KPbBr3 (space group Pm-3m), at 2 GPa by GW (G0W0 from LDA) → theoretical lowest direct band-gap energy E_dir 2.349 eV
Ga₅InSeTe₅, atomically thin sheet, isotropic in-plane strain of +0.75% by HSE06@PBE → theoretical lowest direct band-gap energy E_dir 1.877 eV
HgBr (space group I4/mmm), +1.6% uniaxial strain along [100], other dimensions held by LDA → theoretical lowest direct band-gap energy E_dir 2.525 eV
PtSe₂Te₂Zr, atomically thin sheet, isotropic in-plane strain of +3% by r2SCAN → theoretical lowest direct band-gap energy E_dir 0.942 eV
Ge₂LuO₆Ta (space group #225) by vdW-DF-C09 → theoretical lowest direct band-gap energy E_dir 1.202 eV
zinc-blende SiGe (space group F-43m) by GW (G0W0 from PBE) → theoretical lowest direct band-gap energy E_dir 2.570 eV
lead bismuth telluride (PbBi₄Te₇) (space group #164) by vdW-DF-cx → theoretical lowest direct band-gap energy E_dir 0.361 eV; vs observed: band gap = 0.2 eV
orthorhombic BaO₃Ti by RPBE → theoretical lowest direct band-gap energy E_dir 2.579 eV; vs observed: BaO3Ti (tetragonal, P4mm): smallest direct gap = 3.13 eV (single crystal, 298 K, from k^2 extrapolation, optical absorption edge)
calcium gallium tin hydride (CaGaSnH) (space group #156) by HSE06 → theoretical lowest direct band-gap energy E_dir 1.406 eV
BN (space group #187) by HSE06 → theoretical lowest direct band-gap energy E_dir 5.839 eV; vs observed: BN (hexagonal (h-BN), P63/mmc): smallest direct gap = 6.4 eV (film, 300 K, photocurrent spectroscopy)
calcium tin oxide (Ca₂SnO₄) (space group #55), same cell size and shape as Ca₂PbO₄ by HSE06@PBE → theoretical lowest direct band-gap energy E_dir 4.116 eV; vs observed: unstrained Ca2SnO4 (Pbam): band gap = 5.05 eV
K₃NaO₈S₂ (space group #164), under biaxial strain of +2.4% in the (101̄0) plane, other dimensions fixed by LDA → theoretical lowest direct band-gap energy E_dir 5.155 eV
hafnium zirconium sulfide (HfZrS₄) (space group #10), +2% (100) biaxial strain by PBE0@PBE → theoretical lowest direct band-gap energy E_dir 2.569 eV
Al₃CdGaO₈Zn (space group #160) by PBE0+D3(BJ)-ATM → theoretical lowest direct band-gap energy E_dir 5.380 eV
tungsten molybdenum oxide (WMoO₆) (space group #25), [010]–[100] shear strain: +2.25% by HSE06@PBE → theoretical lowest direct band-gap energy E_dir 2.216 eV
potassium gold telluride (KAuTe₅) (space group #72) by PBE → theoretical lowest direct band-gap energy E_dir 0.534 eV
calcium copper oxide (CaCu₂O₂) (space group #141), ε_[110] = -0.8%, uniaxial by PBE → theoretical lowest direct band-gap energy E_dir 1.479 eV
lead zirconium titanium oxide (Pb₃ZrTi₂O₉) (space group #6), +2.25% (001) biaxial strain by PBEsol → theoretical lowest direct band-gap energy E_dir 2.245 eV
Cs2BrI (space group P4/mmm) by HSE06@PBE → theoretical lowest direct band-gap energy E_dir 4.637 eV
TiSiC2 (space group R3m), +0.8% uniaxial strain along [0001] by HSE06+D3(BJ) → theoretical lowest direct band-gap energy E_dir 2.183 eV
O₄SiSn (space group #166), under 8 GPa pressure by PBE → theoretical lowest direct band-gap energy E_dir 1.796 eV
Al₃As₂Sb (space group #119), same cell size and shape as Ga₃As₂Sb by HSEsol → theoretical lowest direct band-gap energy E_dir 1.764 eV
In2GaAlO6 (space group R3), +2.4% biaxial strain in the (0001) plane, other dimensions held by HSE06@PBE → theoretical lowest direct band-gap energy E_dir 3.154 eV
HfSe₈Si₂Zr (space group #119) by PBE0 → theoretical lowest direct band-gap energy E_dir 2.471 eV
molybdenum telluride (MoTe₂), atomically thin sheet, isotropic in-plane strain of +1.5% by HSE06 → theoretical lowest direct band-gap energy E_dir 1.436 eV
gallium aluminum nitride (GaAl₂N₃) (space group #8), ε_[100] = +3%, uniaxial by MS2 → theoretical lowest direct band-gap energy E_dir 3.107 eV; vs observed: GaAl2N3 (alloy, P63mc): band gap = 4.87 eV (film, optical transmittance and reflectance)
magnesium lead oxide (MgPbO₂), atomically thin sheet by HSE06 → theoretical lowest direct band-gap energy E_dir 4.216 eV
Li2As3 (space group C2/m), on the lattice of Li2P3 by PBE → theoretical lowest direct band-gap energy E_dir 0.600 eV
cubic perovskite CdCsF₃, under biaxial strain of +2% in the (001) plane, other dimensions fixed by HSE06@PBE → theoretical lowest direct band-gap energy E_dir 6.483 eV
GaAl2Sb2As (space group Imm2) by PBE → theoretical lowest direct band-gap energy E_dir 0.474 eV
aluminum selenide (AlSe) (space group #12) by GW (G0W0 from LDA) → theoretical lowest direct band-gap energy E_dir 3.158 eV
cadmium zinc gallium oxide (CdZnGa₄O₈) (space group #216), under 20 GPa pressure by PBEsol+D3 → theoretical lowest direct band-gap energy E_dir 2.479 eV